Simulation summary

PrRu3C2 (P6/mmm) was studied in LDA, where its magnetic moment equals 0.28 μB per atom.
Within PBE+U, 6H-FeCsF$_{3}$ is found to have a magnetic moment of 0.53 μB per atom. Experimentally, FeCsF3 (P63/mmc) has a saturation moment per atom of 0.262 μB (6H).
FePdLiF$_{6}$ (P$\bar{3}$1c) was studied in r²SCAN, where its magnetic moment equals 0.33 μB per atom.
tetragonal perovskite RuSrO$_{3}$ (I4/mcm) ((001)-plane biaxial strain: +1.6%) was studied in PBEsol, where its magnetic moment equals 0.29 μB per atom. In experiments on unstrained RuSrO3 (GdFeO3-type orthorhombic perovskite, Pnma), the saturation moment per atom is 0.32 μB (approximate).
Zn$_{3}$CoKF$_{9}$ (Cc) was studied in r²SCAN, where its magnetic moment equals 0.21 μB per atom.
ReMo$_{2}$HfS$_{8}$ (P3m1) (-4.5% uniaxial deformation along [0001]) was studied in PBE+D3(BJ), where its magnetic moment equals 0.03 μB per atom.
CoMo (P$\bar{6}$m2) (using the MoRu cell parameters) was studied in PW91, where its magnetic moment equals 0.34 μB per atom.
Within PBEsol, PtPdCo$_{2}$ (P2$_{1}$/m) (using the Co$_{2}$PdNi cell parameters) is found to have a magnetic moment of 1.02 μB per atom.
Within PBE, FeLaCa$_{2}$O$_{6}$ (R$\bar{3}$) (ε$_{biax}$ = -3.6% in the (0001) plane, all other strains zero) is found to have a magnetic moment of 0.30 μB per atom.
CuRh (P6$_{3}$/mmc) (using the CoCu cell parameters) was studied in PBE, where its magnetic moment equals 0.00 μB per atom.
Mn3SnO (R-3m) (on the lattice of Mn3SnC) was studied in r²SCAN, where its magnetic moment equals 0.00 μB per atom.
L11 NiCu (R-3m) (at 3 GPa) was studied in r2SCAN+rVV10 (remark: doubtful), where its magnetic moment equals 0.12 μB per atom.
Within PBE+U, VCr$_{2}$Sr$_{5}$O$_{10}$ (I4mm) is found to have a magnetic moment of 0.11 μB per atom.
Ru$_{2}$Si (P6$_{3}$/mmc) (at 3 GPa) was studied in LAK, where its magnetic moment equals 0.43 μB per atom.
Within PBE, V3Pd10Tl9 (C2/m) is found to have a magnetic moment of 0.13 μB per atom.
Within LAK, Mn$_{2}$PAs (Pmc2$_{1}$) is found to have a magnetic moment of 1.15 μB per atom.
Within RPBE, Fe$_{2}$Y (Fd$\bar{3}$m) (using the ZrFe$_{2}$ cell parameters) is found to have a magnetic moment of 0.88 μB per atom. In experiments on unstrained Fe2Y (Fd-3m), the net moment is 0.967 μB/atom (at 4.2 K).
Within PBE+U, Fe$_{3}$MgO$_{2}$F$_{6}$ (P2$_{1}$/c) is found to have a magnetic moment of 0.00 μB per atom.
Within PBE, Pd$_{9}$V$_{5}$As$_{7}$ (Amm2) is found to have a magnetic moment of 0.33 μB per atom.
Within PBEsol, NiAs-type CrSb is found to have a magnetic moment of 1.39 μB per atom.
Within PBE, NiIrMn$_{6}$ (P4/mmm) is found to have a magnetic moment of 0.13 μB per atom.
Within PBE, ZnMnO$_{2}$ (Pmc2$_{1}$) ((001)-plane biaxial strain: -1%) is found to have a magnetic moment of 1.25 μB per atom.
Within PBEsol, Cd$_{4}$TiCaSb$_{4}$ (P2/m) (-1.2% uniaxial deformation along [010]) is found to have a magnetic moment of 0.18 μB per atom.
MnNbN (I$\bar{4}$m2) was studied in PBE, where its magnetic moment equals 0.87 μB per atom.